Hf2CN4 (space group P-3m1) / DFT (PBEsol) / volume 12.1 A^3/atom
ordered In₀.₅Al₀.₅Te (space group Cm, No. 8) / r2SCAN meta-GGA / volume 32.8 A^3/atom
LiMgBN2 (space group I-4m2) / PET-OMAD-S (machine-learned potential) / volume 12.7 A^3/atom
Ca₂TaO₄ (space group I4/mmm, No. 139) / TM / volume 13.6 A^3/atom
MnFePdNi₅ (space group P4/mmm, No. 123) / DFT (PBEsol) / volume 11.3 A^3/atom
Co2Pt2Cu3 (space group R3m) / DFT (PBEsol) / volume 12.5 A^3/atom
TaRu₃ (space group Pmm2, No. 25) / DFT (PBEsol) / volume 14.4 A^3/atom
TaMo₇ (space group P4/mmm, No. 123), -2.4% [110] uniaxial strain / EAM (force field) / volume 15.7 A^3/atom
In₂Al₂NAs₃ (space group P3m1, No. 156) / DFT (PBEsol) / volume 22.0 A^3/atom
Au₄CuBi₄ (space group I4̄2m, No. 121) / HSE06 hybrid DFT / volume 24.1 A^3/atom
W₂Si (space group P3̄1m, No. 162), +2% equibiaxial strain in (0001) / MS2 / volume 17.6 A^3/atom
ScCuHf₂N₄ (space group Cmcm, No. 63) / DFT (PBEsol) / volume 11.3 A^3/atom
PbHg₃S₂Se₂ (space group Pmm2, No. 25), Aem2 site ordering / DFT (PBEsol) / volume 29.2 A^3/atom
C₁₂H₁₀Cl₂HgN₂O₄ (space group P1̄, No. 2) / r²SCAN+D3(BJ) / volume 11.0 A^3/atom [measured: volume = 11.63 Å³/atom (298 K, diffraction)]
TiTa₂Mo (space group Immm, No. 71) / LAK / volume 18.0 A^3/atom
Ta₃Fe₅ (space group R32, No. 155) / r2SCAN meta-GGA / volume 13.9 A^3/atom
LiAs₃O₈ (space group C2/m, No. 12), +3% equibiaxial strain in (001) / DFT (PBEsol) / volume 12.5 A^3/atom
Hf₃V₂C₃N₂ (space group I4/mmm, No. 139) / SevenNet-0 (machine-learned potential) / volume 11.2 A^3/atom
Sn₂BiScSe₂S₃ (space group Cm, No. 8), +3.6% equibiaxial strain in (001) / r2SCAN meta-GGA / volume 28.6 A^3/atom
Ca4Zr3O10 (space group I4/mmm), at 4 GPa / r2SCAN meta-GGA / volume 13.8 A^3/atom
Y₄P₃Bi (space group Pm3̄m, No. 221) / DFT (PBEsol) / volume 24.1 A^3/atom
Pb₄SnSTe₄ (space group I4/mmm, No. 139), -1.6% [001] uniaxial strain / DFT-LDA / volume 30.8 A^3/atom
Hf₄ZrRh (space group P4/mmm, No. 123), +1% [001] uniaxial strain / PET-OMAD-S (machine-learned potential) / volume 20.1 A^3/atom
TcCl₆ (space group P3̄1m, No. 162) / rev-vdW-DF2 / volume 22.8 A^3/atom